Cr2MoVN4 (P-6m2, hexagonal), -0.75% (0001) biaxial strain by PBEsol => density of states within about 0.2 eV of the Fermi level 0.491 states/eV per atom, energy relative to the unstrained cell 2.335 meV/atom, mean in-plane stress, positive in tension -5.660 GPa
Cs2LiNF6 (Fm-3m, cubic), at 9 GPa by EV93 => calculated smallest direct gap 3.200 eV
AuSb3O6 (P2/m, monoclinic), at 10 GPa by TASK (remark: doubtful) => hole mass (harmonic mean over directions) 2.037 m_e
Sr3As2 (P-3m1) by PBEsol => formation energy -1.1 eV/atom; vs observed: Sr3As2 (phase not stated): formation enthalpy = -147.3 kcal/mol (298 K)
HP1-SiS2, [010]–[100] shear strain: +3.6% by G0W0+BSE => binding energy of the lowest direct exciton 0.689 eV, refractive index at 589 nm with excitons 2.207
Rb2TaNbO6 (Imm2, orthorhombic), [010]–[100] shear strain: +3.38% by DD-RSH-CAM => calculated smallest direct gap 4.765 eV
MgMnCoPt (P-42m, tetragonal), +2% (100) biaxial strain by r2SCAN+rVV10 => calculated band gap 0.0 eV
Ca5P8 (C2/m, monoclinic), +1% (001) biaxial strain by HSE06 => longest distance from P to its first shell of neighbours 2.288 Å, strain normal to the (001) plane -0.512 %
ThSi2-type BaGe2 by rMS-RPBEl => volume 29 Å³/atom; vs observed: volume = 27.93 Å³/atom (diffraction)
In2Ti2O7 (C2/m, monoclinic), +2% biaxial strain parallel to (001), zero out-of-plane strain by B1WC => calculated smallest direct gap 4.366 eV
HfZrPt2AlBi (I-4), +1% uniaxial strain along [001] by PET-OMAD-S+D3(BJ) (machine-learned potential) => volume 20 Å³/atom
VZnCd2Pb3 (C2/m, monoclinic), lattice fixed to that of VZnCd2Ga3 by PBEsol => density of states within about 0.2 eV of the Fermi level 0.685 states/eV per atom, spin polarisation near the Fermi level 27.15 %, largest spin moment on one atom 1.018 μB
LuLiO2 (P63/mmc, hexagonal) by BEEF-vdW => volume 15 Å³/atom
InGa3Al3As7 (R3m, rhombohedral), lattice fixed to that of InGa3Al3P7 by r2SCAN => bulk modulus 112 GPa
PbMoF6 (R-3m, rhombohedral) by HSE06 => largest spin moment on one atom 1.748 μB
Lu2Cu2SrPbS6 (Amm2, orthorhombic), under uniaxial strain of +1.5% in the [100] direction by HSE06 (remark: doubtful) => mean electron effective mass 0.60 m_e